PbCu16Be7Ge7SiTe32 (P1) by HSEsol => formation energy -0.24 eV/atom
TlAgZnGeS4 (I-4) by r²SCAN+rVV10 => net magnetic moment 0.00 μB/atom
KPtGa4Ge2 (102) (Pmm2) by r²SCAN+rVV10 => surface energy 0.84 J/m2
Ti5C4N (Cmcm) by DFT (r2SCAN) => formation energy -1.20 eV/atom
CdZn3In4Ge4N12 (P1) by DFT (r2SCAN) => calculated band gap 1.12 eV
Cu3Ge (I4/mmm) by DFT (r2SCAN) => density 8.84 g/cm³, energy above competing phases 40 meV/atom, cohesive energy 3.85 eV/atom, states at Fermi level 0.26 per eV per atom
Lu4C3 (I-43d) by hybrid DFT (HSE06) => calculated band gap 1.15 eV
CuScS2 (C2/m), neutral point defect V_S by DFT (r2SCAN) => change of the net moment by a vacancy 0.00 μB
Sr3ZrO5 (P4/mbm) by r²SCAN+rVV10 => shear modulus 62 GPa, Young's modulus 158 GPa
Zr4W5Mo3 (10-14) (R-3m) by DFT (r2SCAN) => surface energy 3.14 J/m2
RbLiBa2Hg2Se2S2F2 (C2/m) by r²SCAN+rVV10 => density 5.85 g/cm³, energy above competing phases 44 meV/atom, cohesive energy 3.75 eV/atom
AgMg6GaSe8 (Cm) by hybrid DFT (HSE06) => calculated band gap with spin-orbit coupling 1.88 eV, density 3.78 g/cm³, energy above competing phases 28 meV/atom
CsPrF4 (R-3m) by r²SCAN+rVV10 => bulk modulus 50 GPa
Ac2SiF2 (P-3m1) by hybrid DFT (HSE06) => calculated least direct gap 0.89 eV, calculated band gap with spin-orbit coupling 0.71 eV
KTmZrSe4 (Pnma) by hybrid DFT (HSE06) (remark: 4f levels left out) => calculated band gap 1.52 eV
TlGa26SbAs26 (F-43m) by r²SCANh => volume 23.1 Å³/atom
Ba2BiI (C2/c) by r²SCAN+rVV10 => formation energy -1.59 eV/atom
Fe2PdPt (P4/mmm), (111) surface by DFT (r2SCAN) => work function 4.62 eV
ScHf8TiN12 (P-1) by DFT (r2SCAN) => net magnetic moment 0.00 μB/atom
Ba2P7Br (P2_1/m) by hybrid DFT (HSE06) => calculated band gap 2.30 eV
HgAl4 (Pmmn) by DFT (r2SCAN) => volume 17.9 Å³/atom
SrAu2O4 (I4_1/a) by DFT (r2SCAN) => volume 14.0 Å³/atom; vs lab value: volume 13.88 Å³/atom (diffraction)
Ag2Al2TeS3 (C2) by HSEsol => net magnetic moment 0.00 μB/atom
CoSnIrTe2S (P21) by r²SCAN+rVV10 => volume 19.6 Å³/atom